Q: What does WC give for alpha-Ga$_{2}$O$_{3}$?
A: The calculated lowest direct band-gap energy E$_{dir}$ is 2.911 eV.
In experiments on it, the smallest direct gap is 5.3 eV (α (corundum)).

Q: What does mBJ give for Al$_{3}$AsPSb (space group P3m1) (+1.5% shear, axes [0001] and [11-20])?
A: The calculated lowest direct band-gap energy E$_{dir}$ is 1.355 eV.

Task: estimate the HSE03 result for BMg$_{2}$O$_{6}$V (space group R3).
Answer: calculated lowest direct band-gap energy E$_{dir}$ 4.274 eV

Task: estimate the HSEsol result for S$_{2}$Se$_{2}$SnTi (space group P3m1).
Answer: calculated lowest direct band-gap energy E$_{dir}$ 0.996 eV

Q: What does PBE+D3 give for B4N3P (space group Imm2)?
A: The calculated lowest direct band-gap energy E$_{dir}$ is 1.365 eV.

Q: What does HSE06@PBE give for orthorhombic Ba$_{2}$In$_{2}$O$_{5}$?
A: The calculated lowest direct band-gap energy E$_{dir}$ is 2.087 eV.
Measurements on it find an optical gap of 2.94 eV (at an unstated temperature, by diffuse reflectance spectroscopy, on a polycrystal).

Task: estimate the PBE+U result for TiSn2SiO8 (space group P3m1) (at 4 GPa).
Answer: calculated lowest direct band-gap energy E$_{dir}$ 3.380 eV

Q: What does PBE+D3(BJ) give for Cd$_{3}$PbSe$_{4}$ (space group Cm)?
A: The calculated lowest direct band-gap energy E$_{dir}$ is 1.532 eV.

Q: What does LDA give for zincite (OZn) (+0.8% [1-100] uniaxial strain)?
A: The calculated lowest direct band-gap energy E$_{dir}$ is 0.659 eV.
When unstrained OZn (P63mc) is measured, the band gap is 3.25 eV.

Q: What does GGA-PBE give for MgO$_{4}$Zn$_{3}$ (space group Amm2) (+2% [100] uniaxial strain)?
A: The calculated lowest direct band-gap energy E$_{dir}$ is 1.319 eV.
When Mg0.25Zn0.75O (alloy, wurtzite, P63mc) is measured, the band gap is 3.8 eV (film, 300 K, optical absorption).

Q: What does LDA give for tetragonal O$_{3}$PbTi (biaxially strained by +2.4% in the (001) plane)?
A: The calculated lowest direct band-gap energy E$_{dir}$ is 1.511 eV.

Task: estimate the GW (G0W0@PBE) result for Br$_{2}$HMgNa (space group Pmmm) (under an applied pressure of 2 GPa).
Answer: calculated lowest direct band-gap energy E$_{dir}$ 6.171 eV

Q: What does LDA give for InScO3 (space group P3m1)?
A: The calculated lowest direct band-gap energy E$_{dir}$ is 2.354 eV.

Q: What does GW (G0W0@PBE) give for BaO$_{6}$SrTi$_{2}$ (space group R3m) (biaxially strained by -2% in the (0001) plane)?
A: The calculated lowest direct band-gap energy E$_{dir}$ is 3.343 eV.
In experiments on BaO6SrTi2 (alloy, Pm-3m), the smallest direct gap is 3.96 eV (film, optical transmittance).

Q: What does PBE0@PBE give for MoO$_{6}$W (space group Pm) (biaxially strained by -3% in the (001) plane)?
A: The calculated lowest direct band-gap energy E$_{dir}$ is 4.116 eV.

Q: What does GGA-PBE give for As$_{2}$Cu$_{3}$K$_{3}$ (space group R-3m) (biaxially strained by +1.5% in the (0001) plane)?
A: The calculated lowest direct band-gap energy E$_{dir}$ is 1.297 eV.

Task: estimate the GGA-PBEsol result for BrClK$_{2}$O$_{6}$ (space group R3m) (+1.2% [1-100] uniaxial strain).
Answer: calculated lowest direct band-gap energy E$_{dir}$ 4.319 eV

Task: estimate the rev-vdW-DF2 result for Al3As3N8 (space group Pm).
Answer: calculated lowest direct band-gap energy E$_{dir}$ 0.977 eV

Q: What does r²SCAN+D3(BJ) give for wurtzite GaN (-1% [0001] uniaxial strain)?
A: The calculated lowest direct band-gap energy E$_{dir}$ is 2.571 eV.
Experimentally, unstrained GaN (P63mc) has a band gap of 3.3 eV (0 K, direct).

Q: What does PBE0 give for Ba$_{2}$InNbO$_{6}$ (space group P4/mmm) (under an applied pressure of 3 GPa)?
A: The calculated lowest direct band-gap energy E$_{dir}$ is 3.476 eV.

Q: What does HSE06@PBE give for MgO$_{3}$Pb (space group R3c) (under an applied pressure of 5 GPa)?
A: The calculated lowest direct band-gap energy E$_{dir}$ is 2.225 eV.

Q: What does HSE give for AgNaO (space group F-43m)?
A: The calculated lowest direct band-gap energy E$_{dir}$ is 0.187 eV.

Q: What does GGA-PBE give for BiTaO4 (space group I41/a)?
A: The calculated lowest direct band-gap energy E$_{dir}$ is 3.652 eV.
Experimentally, BiTaO4 (P-1) has a band gap of 3.06 eV (powder, UV-vis diffuse reflectance).

Task: estimate the GW (G0W0@PBE) result for S$_{4}$SnTi (space group P-3m1).
Answer: calculated lowest direct band-gap energy E$_{dir}$ 1.602 eV

Q: What does GGA-PBE give for AlGaN$_{2}$ (space group P3m1) (biaxially strained by +1.2% in the (0001) plane)?
A: The calculated lowest direct band-gap energy E$_{dir}$ is 2.492 eV.

Task: estimate the PBE0@PBE result for SrAl2SnO6 (space group R3).
Answer: calculated lowest direct band-gap energy E$_{dir}$ 4.485 eV

Q: What does revPBE+D3(BJ) give for Se (space group P3$_{1}$21) (biaxially strained by -1.2% in the (0001) plane)?
A: The calculated lowest direct band-gap energy E$_{dir}$ is 0.230 eV.
Experiment gives unstrained Se (P3221) a smallest direct gap of 1.95 eV (at an unstated temperature).

Q: What does r²SCAN give for HfC (space group P63mc)?
A: The calculated lowest direct band-gap energy E$_{dir}$ is 1.158 eV.

Task: estimate the PBE0 result for Cd$_{2}$SeTe (space group R3m).
Answer: calculated lowest direct band-gap energy E$_{dir}$ 1.725 eV

Task: estimate the WC result for Cd$_{2}$Mg$_{2}$Se$_{3}$Te (space group Cm).
Answer: calculated lowest direct band-gap energy E$_{dir}$ 0.888 eV

Q: What does LDA give for Ca$_{2}$K$_{3}$O$_{6}$Sb (space group Fddd) (-2.4% [010] uniaxial strain)?
A: The calculated lowest direct band-gap energy E$_{dir}$ is 2.823 eV.

Q: What does LDA give for GaIn$_{2}$N$_{4}$Y (space group Pm) (+1% [001] uniaxial strain)?
A: The calculated lowest direct band-gap energy E$_{dir}$ is 0.691 eV.